Calculated properties

Q: What does DFT (PBEsol) give for Cd2Pb2P3Sb (space group C2) (remark: without LO-TO splitting)?
A: The highest zone-center phonon frequency is 292 cm-1.

Q: What does WC give for TiPdZn2 (space group Imm2)?
A: The volume is 14.2 Å³/atom.

Task: estimate the LDA (VWN) result for MoNiRu (space group P-6m2) (on the lattice of MoNiCu).
Answer: density of states within about 0.2 eV of the Fermi level 1.444 states/eV per atom, mean Fermi velocity 3.002 10⁵ m/s and largest spin moment on one atom 0.000 μB

Task: estimate the r²SCAN+D3(BJ) result for InGaSeTe (space group P1).
Answer: calculated band gap 0.63 eV

Task: estimate the HISS result for InSbSe3 (space group Cmc2_1).
Answer: calculated smallest direct gap 1.535 eV
As measured, InSbSe3 (Pnma) has a band gap of 0.92 eV (optical measurement).

Q: What does rVV10 give for HgGeS (space group P3m1)?
A: The lowest optical phonon at the zone centre (negative if imaginary) is 23.47 cm⁻¹.

Task: estimate the DFT (PBEsol) result for wurtzite-stannite ZnCu2SiS4.
Answer: formation energy -0.60 eV/atom

Task: estimate the EAM (force field) result for Ag5Al (space group P4/mmm) (+1.5% uniaxial strain along [100], other dimensions held) (remark: without LO-TO splitting).
Answer: highest zone-center phonon frequency 234 cm-1

Task: estimate the HISS result for PbCd4SeTe4 (space group I4/mmm) (on the lattice of PbSn4SeTe4).
Answer: calculated band gap 0.00 eV

Task: estimate the r2SCAN meta-GGA result for HfPtPd2 (space group P4/mmm) (remark: without LO-TO splitting).
Answer: highest zone-center phonon frequency 198 cm-1

Task: estimate the r²SCAN+SOC result for Ag2HgGaF6 (space group C2/m).
Answer: density of states within about 0.2 eV of the Fermi level 0.236 states/eV per atom

Q: What does HSE12s give for Ta4Pd (space group I4/mmm)?
A: The calculated band gap is 0.00 eV.

Q: What does r2SCAN meta-GGA give for BeCd2S2Se (space group Imm2) (remark: without LO-TO splitting)?
A: The highest zone-center phonon frequency is 503 cm-1.

Q: What does r2SCAN meta-GGA give for KCa2InCl6 (space group R3)?
A: The volume is 29.8 Å³/atom.

Q: What does HSE06 hybrid DFT give for Sc2GaAl3 (space group Pmm2)?
A: The calculated band gap is 0.00 eV.

Q: What does HSE06 hybrid DFT give for NaKHgTe (space group F-43m)?
A: The density is 4.992 g/cm³, the mean distance to the nearest neighbour is 3.480 Å, the lattice constant a is 8.038 Å and the mean distance from the Na site to its 8 nearest neighbours is 3.480 Å.

Q: What does WC give for Na2ZnGeS3Te (space group Cm)?
A: The hole mass (harmonic mean over directions) is 0.839 m_e.

Task: estimate the DFT (PBEsol) result for Sr2PbS4 (space group P2_1/m).
Answer: hole mass (harmonic mean over directions) 0.448 m_e

Task: estimate the DFT (PBEsol) result for RuIr2 (space group Cmcm) (on the lattice of RuCu2).
Answer: density of states within about 0.4 eV of the Fermi level 0.840 states/eV per atom, Drude plasma energy (mean over directions) 9.119 eV and resistivity times mean free path, ρλ (mean over directions) 4.252 10⁻¹⁶ Ω m²

Task: estimate the BEEF-vdW result for D022 TaNi3 (space group I4/mmm) (-2.4% biaxial strain in the (001) plane).
Answer: calculated band gap 0.00 eV

Q: What does SCAN give for Ta2Ru (space group I4/mcm)?
A: The density of states within about 0.2 eV of the Fermi level is 0.885 states/eV per atom.

Q: What does DFT-LDA give for In2B3Sb5 (space group R3m) (remark: doubtful)?
A: The density of states within about 0.2 eV of the Fermi level is 0.416 states/eV per atom.

Task: estimate the DFT (PBEsol) result for Y4Ga2Al (space group R-3m).
Answer: elastic constant C33 107.5 GPa, elastic constant C44 25.33 GPa, Poisson's ratio (Hill average) 0.342, longitudinal speed of sound in a polycrystal 4.117 km/s, transverse speed of sound in a polycrystal 2.018 km/s and elastic Debye temperature 232.4 K

Q: What does MACE-MPA-0 (machine-learned potential) give for LaPdCuGa (space group R3m)?
A: The shear modulus (Hill average) is 26.05 GPa, the Young's modulus (Hill average) is 69.13 GPa, the elastic constant C11 is 116.6 GPa, the elastic constant C12 is 51.27 GPa, the elastic constant C13 is 45.60 GPa and the elastic constant C33 is 88.00 GPa.